Simulation summary

Within G0W0@r²SCAN, BaGa4Se7 (Pc) (on the r2SCAN+rVV10 structure) is found to have a theoretical minimum direct band gap of 3.08 eV. As measured, it has a band gap of 2.64 eV.

Within revPBE+D3, monoclinic CeO4P is found to have a heat of formation of -2.9 eV/atom. In experiments on it, the formation enthalpy is -1978 kJ/mol (monazite, 298 K).

GeO3Sr (Pm-3m, cubic) was studied in HSEsol, where its heat of formation equals -2.4 eV/atom.

NaNO2 (Imm2) was studied in r²SCANh, Reuss's bound, as under hydrostatic pressure, where its K_0 equals 29 GPa. Measurements on it find a bulk modulus of 21.9 GPa (single crystal, X-ray diffraction in a diamond anvil cell).

Within rVV10, orthoferrite FeO3Sm (Pnma, orthorhombic) is found to have a heat of formation of -2.6 eV/atom. Experiment gives FeO3Sm (Pnma) a formation enthalpy of -1367 kJ/mol (compiled experimental thermochemistry).

Within revPBE+D3, FeLa4Sb2Se10 (Pbcm, orthorhombic) (remark: D3 may have made this false) is found to have a lattice constant a of 15.509 angstrom, a b of 7.836 angstrom and a lattice parameter c of 13.670 angstrom. In the lab, it shows a = 15.596, b = 7.869, c = 13.96 Å (293 K, diffraction, on the paper's own axes).

Within RPBE, the Ca-Bi compound CaBi2 (Cmcm, orthorhombic) is found to have a longitudinal sound velocity of 2.65 km/s, a transverse elastic wave velocity of 1.41 km/s and a Debye temperature (Θ_D) of 145 K. As measured, it has a Debye temperature of 157 K (orthorhombic ZrSi2 type, single crystal, calorimetric, low-temperature specific heat in 500 Oe).

aluminum chloride (AlCl3) (C2/m, monoclinic) was studied in HSE06 hybrid DFT, where its lattice constant a equals 5.972 angstrom, its b equals 10.342 angstrom, its lattice parameter c equals 7.157 angstrom and its lattice parameter β equals 106.07 degrees. In experiments on AlCl3 (C2/m), a = 5.914, b = 10.234, c = 6.148 Å (diffraction structure refinement, on the paper's own axes).

hausmannite (Mn3O4) was studied in HSE06+D3 (remark: D3 may have made this false), where its K_0 equals 151 GPa. In the lab, it shows a bulk modulus of 137 GPa (hausmannite, powder, isothermal, K' assumed 4, diamond anvil cell XRD).

C54-Si2Ti was studied in revTPSS, where its K_0 equals 157 GPa. Measurements on it find a bulk modulus of 148.9 GPa (single crystal, Hill average of Nakamura's measured elastic constants).

Sr2CuO2Br2 (I4/mmm) was studied in HSEsol, where its heat of formation equals -2.1 eV/atom.

Within MS2, cesium silver titanium sulfide (Cs2Ag2TiS4) (P42/mcm, tetragonal) is found to have a cell volume per atom of 28 Å^3/atom. As measured, Cs2Ag2TiS4 (P42/mcm) has a volume of 27.35 Å³/atom (153 K, diffraction).

Within SCAN, rocksalt BrLi (Fm-3m, cubic) is found to have a heat of formation of -1.7 eV/atom. Measurements on it find a formation enthalpy of -350 kJ/mol (cubic).

Within DD-r²SCANH, alpha-Dy2S3 (using the r²SCAN-relaxed structure) (remark: 4f levels left out) is found to have a theoretical electronic band gap of 1.8 eV. In experiments on it, the band gap is 1.77 eV (orthorhombic).

Within BEEF-vdW, delta-CsI3Pb (Pnma, orthorhombic) is found to have a heat of formation of -1.1 eV/atom. Experiment gives it a formation enthalpy of -538.9 kJ/mol (solution calorimetry in DMSO).

Within HSE06 hybrid DFT, orthorhombic BeSiN2 (Pna21) is found to have a G_iso of 188 GPa, an E (polycrystalline average) of 446 GPa, a polycrystalline Poisson's ratio ν of 0.190, a single-crystal elastic constant C11 of 530 GPa, a single-crystal elastic constant C12 of 129 GPa and a single-crystal elastic constant C13 of 84.7 GPa.

Within r2SCAN meta-GGA, stolzite (O4PbW) is found to have a binding energy per atom relative to free atoms of 5.78 eV/atom.

CaCu5-type LaNi5 (P6/mmm, hexagonal) was studied in BEEF-vdW, where its Ni spin moment equals 0.40 Bohr magnetons.

spinel CuRh2S4 (Fd-3m, cubic) was studied in optB88-vdW, where its net spin moment equals 0.0 Bohr magnetons per atom.

rocksalt SrTe was studied in HSEsol, where its single-crystal elastic constant C33 equals 87.4 GPa, its single-crystal elastic constant C44 equals 16.1 GPa and its single-crystal elastic constant C66 equals 16.1 GPa.

ClLiO4 (Pnma, orthorhombic) (using the r²SCAN-relaxed structure) was studied in RPA, where its heat of formation equals -0.6 eV/atom. Measurements on ClLiO4 (Pnma) find a formation enthalpy of -0.6581 eV/atom (298.15 K).

Within DFT (PBE), Th3P4-type Hf3N4 is found to have a K_0 of 206 GPa. In experiments on it, the bulk modulus is 227 GPa (cubic (c-Hf3N4)).

Within HSE06 hybrid DFT, cesium mercury tin sulfide (Cs2HgSn3S8) (P212121, orthorhombic) is found to have a theoretical minimum direct band gap of 2.92 eV. When it is measured, the band gap is 2.72 eV (orthorhombic).

Within r²SCAN0, half-Heusler MnPtSn is found to have a net spin moment of 1.5 Bohr magnetons per atom. Measurements on it find a saturation moment per atom of 1.14 μB (C1b).